Simulation summary

- Li8Pd [#139]: DFT (LDA) DOS within ~0.2 eV of EF 0.403 states/eV per atom
- AsBi2Hf6 [#189]: PET-OMat-S (machine-learned potential) polycrystalline shear modulus in the Voigt-Reuss-Hill approximation 27.44 GPa, VRH Young's modulus 75.75 GPa, elastic constant C11 129.8 GPa, elastic constant C12 99.05 GPa, elastic constant C13 93.48 GPa, elastic constant C33 118.5 GPa
- Mo4PtNi [P2/m]: DFT (r2SCAN) volume 14.7 Å^3/atom
- AsCHf2 [#194], under biaxial strain of +1% in the (0001) plane: DFT (r2SCAN) cell length a 3.482 Å, cell parameter along the c axis 12.23 Å, crystallographic density Dx 11.48 g/cm³, average nearest-neighbor distance 2.446 Å, shortest bond length from Hf to its first coordination sphere 2.356 Å, longest Hf bond length in the first coordination shell 2.356 Å
- LaCuO3 [R-3c]: PET-MAD-S 1.6 (machine-learned potential) volume 11.4 Å^3/atom; vs expt.: volume = 11.54 Å³/atom (diffraction)
- NiO, two-dimensional (2D) nanosheet, at the lattice parameters of SnO: DFT-PBEsol (remark: doubtful) average nearest-neighbor distance 1.906 Å, distance between the outermost atomic planes 0.475 Å, ⟨dNN⟩ (Ni site, 4-fold coordination) 1.906 Å
- Co7Ti [#225], -2.25% equibiaxial strain in (001), other strain components zero: DFT-PBEsol average nearest-neighbor distance 2.419 Å, shortest bond length from Ti to its first coordination sphere 2.419 Å, longest Ti bond length in the first coordination shell 2.447 Å
- Mg3BN3 [P4/mmm], -1% biaxial strain in the (001) plane: DFT (LDA) volume 10.1 Å^3/atom; vs expt.: unstrained Mg3BN3 (P63/mmc): volume = 12.46 Å³/atom (diffraction)
- C6H4F4Br2Bi2 [#2]: HSE06+D3 (remark: doubtful) hole effective mass mh* harmonically averaged over directions 1.901 m0
- Nb2Co3Cu [R-3m], +2% biaxial strain in the (10-10) plane: DFT (LDA) computed energy gap 0.00 eV
- beta-acetonitrile (C2H3N) [Cmc21]: HSE06+D3 volume 10.1 Å^3/atom; vs expt.: volume = 10.74 Å³/atom (206 K, diffraction)
- C5Nb2Si2Zr [#156]: DFT-PBEsol DOS within ~0.2 eV of EF 0.373 states/eV per atom
- Au2Ca3Cd2Sb4 [#164]: DFT (r2SCAN) crystallographic density Dx 6.813 g/cm³, average nearest-neighbor distance 2.924 Å, cell length a 4.662 Å, cell parameter along the c axis 15.87 Å, ⟨dNN⟩ (Cd site, 4-fold coordination) 2.905 Å
- BiCl6MgRb [#149], at 1.5 GPa: r²SCAN0 computed energy gap 5.95 eV
- Ir2Ni2Ru3 [#166], under biaxial strain of +1% in the (10-10) plane: DFT (r2SCAN) strain perpendicular to the (10-10) plane -0.628 %
- C10H4N4S4 [P21/c]: HSE06+D3 computed energy gap 2.51 eV; vs expt.: optical gap = 2.61 eV (powder, diffuse reflectance)
- PbTe2Zn [#156]: EV93 hole effective mass mh* harmonically averaged over directions 0.525 m0
- AuI3Zn [#12], at the lattice parameters of InZnI3: GW (G₀W₀@r²SCAN) (remark: doubtful: a control may not isolate what it is meant to, or may not be quite as described) computed energy gap 3.97 eV
- Ti2Ag [I4/mmm], +1.5% uniaxial strain along [100], other dimensions held: MN12-L DOS within ~0.2 eV of EF 0.581 states/eV per atom, avg. Fermi velocity vF 3.721 10⁵ m/s
- Sc4SeTe3 [#221], ordered, space group Imma, 50% unlike pairs: MS-B86bl (remark: doubtful: it includes the strain energy of another functional's geometry) heat of formation -1.19 eV/atom
- AlLa2Te [#166]: DFT-PBEsol minimum optical phonon frequency ω_min at the Γ point (imaginary modes negative) 94.86 cm-1
- AlAs3Ga2 [#119], +2.4% equibiaxial strain in (001), other strain components zero: HSE06@PBE computed energy gap 1.15 eV
- C7H6Cl4N2O2 [Cc], at 2 GPa: DFT (LDA) CBM effective mass 2.85 m0
- Ba2O6PbW [#12]: DFT-PBEsol heat of formation -2.43 eV/atom
- AlLa12Zn3 [#123]: HSE12+SOC DOS within ~0.4 eV of EF 0.939 states/eV per atom
- Y2N [P63mc]: DFT (r2SCAN) computed energy gap 0.00 eV
- IrNb3 [#223], ε_[111] = +0.5%, uniaxial: DFT-PBEsol volume 16.7 Å^3/atom; vs expt.: unstrained IrNb3 (Pm-3n): volume = 16.92 Å³/atom (diffraction)
- AgAlY [#62]: DFT (LDA) (remark: doubtful: it includes the strain energy of another functional's geometry) relative energy E_rel (reference: Imm2 structure) 7.82 meV/atom
- FeNiSn [#216]: PBEsol+SOC computed energy gap 0.00 eV
- CdS5Sr4 [#87]: PET-MAD-S 1.6 (machine-learned potential) bulk modulus B 55 GPa
- AlGa6La [#123], ε = +3% along [110], all other strain components zero: DFT (r2SCAN) uniaxial normal stress (compression negative) 2.362 GPa
- PS3Tl [#71]: hybrid DFT (HSE06) heat of formation -0.38 eV/atom